ordered In0.5Al0.5N in Pmc21, orthorhombic, nickel interstitial defect (Ni_{i}); r2SCAN, against HSE06's band edges; donor energy level below the bottom of the conduction band 0.52 eV; depth of the defect's deepest level from the nearer band edge 1.02 eV
ordered CdTe0.25Se0.75 in Pmm2, orthorhombic; hybrid DFT (HSE06); magnetic moment per atom 0.00 μB per atom
Hg27NS26 in F-43m; HSEsol; ΔH_f -0.19 eV/atom
ScNbB3 in Cmcm, (010) surface; DFT (r2SCAN); γ_surf 3.15 J m⁻²
V2GeN in P63/mmc, hexagonal, (10-10) facet; DFT (r2SCAN); γ_surf 1.49 J m⁻²
Y8Ni8CuBi7 in F-43m, cubic; DFT (r2SCAN); magnetic moment per atom 0.00 μB per atom
Ta3GaC2 in P63/mmc, hexagonal; DFT (r2SCAN); volume 13.1 A^3/atom
Hf3Co8Ga in R3m, rhombohedral; DFT (r2SCAN); magnetic moment per atom 0.77 μB per atom
orthorhombic Cd2SnO4, neutral missing oxygen atom (VO); DFT (r2SCAN); ΔM_tot per vacancy 0.00 μ_B
Ag4CdGe2S7 in Cc, monoclinic, aluminum interstitial defect (Al_{i}); a hydrogen-like model (on r2SCAN's band mass) (remark: a hydrogen-like estimate); donor energy level below the bottom of the conduction band 0.03 eV
Cd3ZnSe4 in P-43m; DFT (r2SCAN); B_0 55 GPa
GdMgCu4 in F-43m, cubic, hydrogen interstitial defect (H_{i}); DFT (r2SCAN); binding energy of an extra hydrogen atom to the host lattice -0.06 eV; V(host + one H atom) − V(host) 3.1 Å^3; difference in total cell magnetic moment (with minus without one interstitial H atom) 0.11 μ_B
W7Mo24Fe in Fm-3m, cubic; DFT (r2SCAN); maximum magnetic moment on an individual atom 3.02 μ_B; net magnetization 0.07 T; abs(P(E_F)) 12 %; energy by which FM order is favored over the best competing order 21 meV per magnetic atom
Ba15MgHf4Ti12O48 in Cm, monoclinic; hybrid DFT (HSE06); calculated band gap including spin-orbit coupling 4.14 eV; density 6.47 g/cm³; decomposition energy (negative if stable) 24 meV per atom
Y16Hf15ZrO56 in R-3m, rhombohedral; hybrid DFT (HSE06); calculated band gap 4.77 eV
AlHf4N3 in P63/mmc, hexagonal, Cu in dilute solid solution; DFT (r2SCAN); solution enthalpy ΔH_sol of copper 0.55 eV; solution energy of Cu at the solubility limit 1.04 eV; volume change per Cu solute atom -1.6 Å^3; enthalpy of solution at saturation relative to that from the pure element 0.49 eV
Pb2HfTiO6 in I4mm; hybrid DFT (HSE06); calculated band gap 3.41 eV
Zn2MnTa2O8 in C2/c; DFT (r2SCAN); ΔH_f -2.50 eV/atom
PbHg2I6 in C2/m, monoclinic, (001) facet; r2SCAN+rVV10; semi-local DFT ionization potential (IP) 6.35 eV; electron affinity χ from a semilocal functional 4.66 eV
WGeAs in C2/m, monoclinic, (110) facet; DFT (r2SCAN); WF 4.97 eV
Ir8As23N in Pm, monoclinic, (100) facet; DFT (r2SCAN); γ_surf 1.21 J m⁻²
Rb4MgCl6 in R-3c, rhombohedral; r2SCAN+rVV10; volume 30.2 A^3/atom
K2Mo3Se18 in P21, monoclinic, (100) facet; DFT (r2SCAN) (remark: on (100), N next to K and Se, H to Se); NH3 dissociated-state energy with the fragments next to each other (r2SCAN meta-GGA) 1.74 eV
rutile HfO2; hybrid DFT (HSE06); calculated band gap 5.65 eV [measured: HfO2 (phase not stated): band gap 5.8 eV (approximate value)]
ZrTi3In2N2 in P3m1, trigonal; DFT (r2SCAN); shear elastic modulus 97 GPa; Young modulus 240 GPa
Ni16Ti7SbO32 in P-43m, cubic; DFT (PBEsol); ΔH_f -1.58 eV/atom
trigonal GeSb4Te7, magnesium interstitial defect (Mg_{i}); a hydrogen-like model (on r2SCAN+rVV10's band mass) (remark: a hydrogen-like estimate); donor energy level below the bottom of the conduction band 0.00 eV; depth of the defect's deepest level from the nearer band edge 0.00 eV
Ag2CdSiS4 in Pmn21; HSEsol; calculated direct band gap 2.18 eV; calculated band gap including spin-orbit coupling 2.18 eV; density 4.65 g/cm³; decomposition energy (negative if stable) -16 meV per atom [measured: band gap 2.56 eV (powder, diffuse reflectance)]
HoNiIn4 in Cmcm, orthorhombic; DFT (r2SCAN); volume 21.6 A^3/atom
LaAgTe2 in P2/m; r2SCAN+rVV10; magnetic moment per atom 0.00 μB per atom
CuNbO3 in R-3; DFT (r2SCAN); ΔH_f -2.07 eV/atom
Ca2Ga2GeO7 in P21; hybrid DFT (HSE06); calculated band gap 5.00 eV